Simulation summary

rev-vdW-DF2 run on W3CrO12 (space group Cm), at 10 GPa finished: cell volume per atom = 12.9 Å³ per atom
r2SCAN run on AuPd5Sb3 (space group P63/mcm), at 2.5 GPa finished: cell volume per atom = 17.6 Å³ per atom
PBEsol run on Ti3W2Rh (space group I4/mmm), I4/mmm order with 56% unlike pairs finished: cell volume per atom = 15.1 Å³ per atom
r2SCAN+rVV10 run on rhombohedral graphite (C) (space group R-3m), +0.75% uniaxial strain along [11-20] finished: cell volume per atom = 8.8 Å³ per atom [lab value: unstrained C (R-3m): volume 8.74 Å³/atom (diffraction)]
optB88-vdW run on NiPbCl6 (space group R-3) finished: cell volume per atom = 24.2 Å³ per atom
HSE06 run on ordered Ca0.5Sr0.5S0.5Te0.5 (space group R3m) finished: cell volume per atom = 29.8 Å³ per atom
HISS run on AgAu3 (space group Pmm2) finished: cell volume per atom = 17.5 Å³ per atom
PET-OMat-S (machine-learned potential) run on Al2Co4MnCr (space group R-3m) finished: cell volume per atom = 11.6 Å³ per atom
r2SCAN run on Al2Cd5 (space group C2/c) finished: cell volume per atom = 20.8 Å³ per atom
rVV10 run on C3H6NSb (space group C2/c), at 1 GPa finished: cell volume per atom = 11.0 Å³ per atom [lab value: C3H6NSb (C2/c) at ambient pressure: volume 12.48 Å³/atom (173 K, diffraction)]
PBEsol run on Ta5Mn3 (space group P4/mmm) finished: cell volume per atom = 14.9 Å³ per atom
OFR2 run on Mg3Zn4Si2 (space group P-62m) finished: cell volume per atom = 16.3 Å³ per atom
PBEsol run on SmIr3B (space group Pm-3m), -1.5% biaxial strain in the (001) plane finished: cell volume per atom = 14.6 Å³ per atom
PBEsol run on Ni4PdPtRu2 (space group Pmm2) finished: cell volume per atom = 12.3 Å³ per atom
PBEsol run on La4Ni3O8 (space group I4/mmm), at 2 GPa finished: cell volume per atom = 13.0 Å³ per atom [lab value: La4Ni3O8 (I4/mmm) at ambient pressure: volume 13.72 Å³/atom (diffraction)]
MACE-MPA-0 (machine-learned potential) run on SnIn2C (space group P63/mmc) finished: cell volume per atom = 21.0 Å³ per atom
N12 run on ordered PbSnSe0.5S1.5 (space group Cmmm) finished: cell volume per atom = 25.8 Å³ per atom
PBEsol run on SnPbLi2S2Se2 (space group P2), P2 order with 44% unlike pairs finished: cell volume per atom = 23.1 Å³ per atom
MACE-MPA-0 (machine-learned potential) run on Cu3Ag2Ru (space group P3m1) finished: cell volume per atom = 14.4 Å³ per atom
SG4 run on ordered CdSn0.5Ge0.5P2 (space group Aem2) finished: cell volume per atom = 23.5 Å³ per atom
MACE-MPA-0 (machine-learned potential) run on Fe4B3 (space group C2/c) finished: cell volume per atom = 8.5 Å³ per atom
PBEsol run on ordered Hg0.2Cd0.8Se0.4Te0.6 (space group R3m) finished: cell volume per atom = 31.9 Å³ per atom
PET-MAD-S 1.6 (machine-learned potential) run on ordered PbCd0.5Zn0.5Se2 (space group P3m1) finished: cell volume per atom = 31.6 Å³ per atom
HSE06 run on Zr3TaIn2C2 (space group P3m1) finished: cell volume per atom = 17.4 Å³ per atom